compound & space group & system & experiment & functional & result \\
\hline
AlV$_3$O$_6$F$_2$ & Pmma & temperature: 300 & - & HSE06 & fraction of the scattering of heat-carrying phonons arising from four-phonon (4ph) processes in an HSE06 Boltzmann transport calculation at room temperature 4.2 %; HSE06 BTE mean free path Λ$_{50}$ at 50% thermal conductivity accumulation at room temperature 28.5 nm \\
TaSbO$_4$ & Cc & - & TaSbO4 (Pnna): volume 13.37 Å³/atom (diffraction) & HSE06 & average volume per atom 13.7 Å³ per atom \\
RbAg$_2$Au$_3$ & P6/mmm & - & - & r2SCAN & average volume per atom 21.9 Å³ per atom \\
TiFeRhAl & F-43m & - & - & r2SCAN & elastic shear modulus 135 GPa; Young modulus 334 GPa \\